DFT results

Compound & Space group & System & Theory & Remark & Result & expt. \\
\hline
Sn3C2Ge & Cm & - & r2SCAN+SOC & - & volume 19.6 Å³ per atom & - \\
NbTi3Sb2P2 & P3m1 & uniaxially strained by -1.5% along [0001] & DFT-PBEsol & - & density of states within about 0.2 eV of the Fermi level 0.402 states/eV per atom; energy relative to the unstrained cell 1.635 meV/atom; uniaxial stress, positive in tension -1.994 GPa & - \\
YNiCuZn & R3m & - & DFT-r2SCAN & - & resistivity times mean free path, ρλ (in the basal plane) 8.298 10⁻¹⁶ Ω m²; resistivity times mean free path, ρλ (along c) 16.99 10⁻¹⁶ Ω m² & - \\
TaNb2Si2C5 & P3m1 & - & DFT-r2SCAN & - & lowest optical phonon at the zone centre (negative if imaginary) 68.19 cm⁻¹ & - \\
Sc2Al2GeO8 & C2/m & - & MACE-MPA-0+D3(BJ) (machine-learned potential) & - & energy of formation -3.03 eV per atom & - \\
BaIrGe2 & R-3m & - & optB86b-vdW+U & - & density of states within about 0.2 eV of the Fermi level 0.619 states/eV per atom; mean Fermi velocity 4.061 10⁵ m/s & - \\
CdIn2PbO6 & R3 & - & DFT-r2SCAN & - & density 8.045 g/cm³; mean distance to the nearest neighbour 2.147 Å; lattice constant a 5.598 Å; lattice constant c 14.72 Å; mean distance from the In site to its 3 nearest neighbours 2.137 Å & - \\
CdSnPAs & I212121 & (100) plane strained biaxially by -2% & r2SCAN+D3(BJ)-ATM & - & calculated band gap 0.44 eV & - \\
Zn4SeS2Te & I-4 & (100) plane strained biaxially by -1% & HISS & - & calculated smallest direct gap 2.995 eV & - \\
MoCu6Zn & P4/mmm & - & DFT-r2SCAN & without LO-TO splitting & top optical phonon 248 cm⁻¹ & - \\
Na3BaCa2P2Sb & Amm2 & - & DFT-r2SCAN & doubtful & static permittivity 23.7 & - \\
SrPd4In & F-43m & - & DFT-PBEsol & - & lowest optical phonon at the zone centre (negative if imaginary) 53.87 cm⁻¹; electron-phonon coupling constant λ 0.425; electrons' mean free path at 300 K 5.387 nm & - \\
cadmium metagermanate ilmenite & R-3 & - & DFT (LDA) & - & mean electronic relative permittivity 4.628; long-wavelength refractive index (mean over directions) 2.151; birefringence (extraordinary less ordinary index) 0.029 & - \\
Ba2NaAuO4 & P4/mmm & - & DFT-PBEsol & - & mean electron mass 0.72 electron masses & - \\
Ag4Al3 & Immm & (001) plane strained biaxially by +2% & DFT-PBEsol & - & density of states within about 0.2 eV of the Fermi level 0.291 states/eV per atom; energy relative to the unstrained cell 5.929 meV/atom; mean in-plane stress, positive in tension 2.932 GPa & - \\
MnPt5Fe2 & I4/mmm & - & DFT-PBEsol & not the ground state & transverse speed of sound in a polycrystal 2.413 km/s; elastic Debye temperature 332.9 K & - \\
Mn2CoAl & F-43m & - & N12 & doubtful & net moment 0.50 μB per atom & net moment 0.482 μB/atom (on a polycrystal) \\
ScInNb2S8 & P2 & - & r2SCANh & - & calculated band gap 0.94 eV & - \\
Nb4S5Se3 & Cm & - & r2SCAN+D3(BJ) & - & density of states within about 0.4 eV of the Fermi level 0.638 states/eV per atom & - \\
FePd3 & P4/mmm & - & MACE-MPA-0 (machine-learned potential) & - & energy of formation -0.10 eV per atom & FePd3 (Pm-3m): formation enthalpy -63.99 kJ/mol (high-temperature direct synthesis calorimetry) \\
MgIn2SiO6 & R3 & - & DFT-r2SCAN & - & calculated band gap 3.04 eV & - \\
LaCo2Al2B & P4/mmm & - & DFT-HSE06 & - & calculated band gap 0.00 eV & - \\
Pd5GaSe & P4/mmm & - & DFT-PBEsol & - & energy of formation -0.39 eV per atom & - \\
WMoPtAl & F-43m & in the unit cell of WMoNiAl & DFT-HSE06 & - & density of states within about 0.2 eV of the Fermi level 0.573 states/eV per atom; mean Fermi velocity 4.509 10⁵ m/s & - \\